## ordered Sn1.5Ge0.5C (P3m1)
DFT-PBE results
cell volume per atom: 20.4 A^3/atom

## double perovskite Sr2ZnMoO6 (I4/m)
DFT-PBEsol results
cell volume per atom: 12.3 A^3/atom
measured: volume 12.46 Å³/atom (diffraction)

## LaCo2GeSi (I4mm), (110) in-plane biaxial strain of -0.75%
DFT-PBEsol results
cell volume per atom: 16.2 A^3/atom

## AlTaO4 (C2/m), -2% biaxial strain in the (001) plane
DFT-PBEsol results
cell volume per atom: 11.5 A^3/atom
measured: unstrained AlTaO4 (C2/m): volume 11.73 Å³/atom (diffraction)

## BaPb2Sn3O9 (P4/mmm)
MACE-MPA-0 (machine-learned potential) results
cell volume per atom: 14.2 A^3/atom

## TiTa4VC4 (C2/m), (001) in-plane biaxial strain of +2%
DFT-PBEsol results
cell volume per atom: 12.3 A^3/atom

## BaPtBi (P-6m2), external pressure of 2 GPa
DFT-PBEsol results
cell volume per atom: 29.0 A^3/atom

## hexagonal zinc selenide
PBE+D3 results
cell volume per atom: 22.7 A^3/atom
measured: volume 22.39 Å³/atom (diffraction)

## Ti (Fm-3m)
DFT-PBE results
cell volume per atom: 17.3 A^3/atom
measured: Ti (P63/mmc): volume 17.66 Å³/atom (diffraction)

## Rb2CuSbBr6 (P-3m1)
MACE-MPA-0 (machine-learned potential) results
cell volume per atom: 34.8 A^3/atom

## PbTiO2Se (Pmm2)
DFT-PBE results
cell volume per atom: 19.1 A^3/atom

## Co2PtNi2 (R3m), (11-20) in-plane biaxial strain of +2.4%
DFT-PBEsol results
cell volume per atom: 12.0 A^3/atom

## Ta5NbN6 (Cm)
PET-OMat-S (machine-learned potential) results
cell volume per atom: 11.6 A^3/atom

## Mo3WSe8 (Pmm2), -1.5% biaxial strain in the (010) plane
PBE+D3(BJ) results
cell volume per atom: 19.2 A^3/atom

## CdSnSbBi (R3m)
DFT-PBE results
cell volume per atom: 37.5 A^3/atom

## barium titanium sulfide (P4mm)
SCAN results
cell volume per atom: 22.6 A^3/atom
measured: BaTiS3 (P63/mmc): volume 22.92 Å³/atom (diffraction)